Simulation summary

K₂HF in R3̄m, #166, neutral Cu interstitial (Cuᵢ), 52-atom supercell by HSE06 => calculated widest gap near the Fermi level 3.873 eV, calculated gap between filled and empty levels 0.000 eV
ordered Sr₀.₂₅Ca₀.₇₅Pd in P4/mmm, #123 by MACE-MPA-0 (machine-learned potential) => elastic constant C44 22.68 GPa, Poisson's ratio (Hill average) 0.330, longitudinal speed of sound in a polycrystal 3.740 km/s, transverse speed of sound in a polycrystal 1.884 km/s, elastic Debye temperature 221.5 K
V6AlSn in Pm-3, Cd substituting for Al, 1 in 4 by LDA (remark: doubtful: it includes the strain energy of another functional's geometry) => substitution energy 1.67 eV
SnNb₂ in I4/mmm, #139 by MACE-MPA-0 (machine-learned potential) => elastic constant C44 78.41 GPa, Poisson's ratio (Hill average) 0.305, longitudinal speed of sound in a polycrystal 5.485 km/s, transverse speed of sound in a polycrystal 2.905 km/s, elastic Debye temperature 359.7 K
NiTiGe₂(100) surface in P4/nmm, #129, film thickness 7.4 Å by HSE06 (remark: doubtful: it includes the strain energy of another functional's geometry) => surface energy 1.77 J/m2
Sc2TiGa9 in P4/mmm by PBEsol => density of states within about 0.4 eV of the Fermi level 0.401 states/eV per atom
Pd2SiGeSe6 in Cm by LDA (remark: doubtful: it includes the strain energy of another functional's geometry) => formation energy -0.30 eV/atom
Ba2SiSe2S2 in P21/m by r2SCAN (remark: doubtful) => hole mass (harmonic mean over directions) 0.540 m_e
Co₂Rh₂Ru in P3m1, #156, Au incorporated on the Co sublattice (Au_Co) (next to 9 Co and 3 Rh), dopant: Au, 8.33% by PBEsol => lattice constant a 2.644 Å, lattice constant c 20.83 Å, mean distance from the doped site to its 12 nearest neighbours 2.632 Å, change in volume per atom 1.621 %
ordered Hf₀.₂Ti₀.₈C in I4/mmm, #139 by PET-MAD-S 1.6 (machine-learned potential) => bulk modulus 233 GPa
lithium peroxide(112̄0) surface in P6̄m2, #187, film thickness 6.2 Å by HSE06 => calculated band gap 3.79 eV; vs experimental value: bulk LiO (P63/mmc): optical gap = 3.0 eV (powder, 295 K, UV/Vis diffuse reflectance)
Nb₂TaAs(100) surface in I4̄, #82, film thickness 10.3 Å by r2SCAN => mean distance to the nearest neighbour 2.603 Å, distance between the film's outermost nuclei 9.835 Å, shortest distance between two atoms 2.544 Å
Al₇AgLa₂ in P4̄m2, #115, neutral Al vacancy (V_Al) (site 3 of 5), vs. pure elements, 40 atoms/cell by PBEsol => formation energy 0.77 eV
HfSeTe, neutral Hf vacancy (V_Hf) (next to 4 Se and 2 Te) in a sheet, 27-atom supercell by PBEsol (remark: doubtful) => electron affinity 4.58 eV
Ca3LaNi8 in R3m, neutral Ni vacancy (site 2 of 4), 36-atom cell, from the pure elements by r2SCAN+rVV10 (remark: doubtful: it includes the strain energy of another functional's geometry) => formation energy 1.51 eV
Ga₄CdP₄S in Cm, #8, Ti incorporated on the Ga sublattice (Ti_Ga) (site 2 of 4), 1 out of 12 by PBEsol+SOC => net spin moment of the cell 1 μB, largest spin moment on one atom 0.684 μB, largest orbital moment on one atom, in size 0.013 μB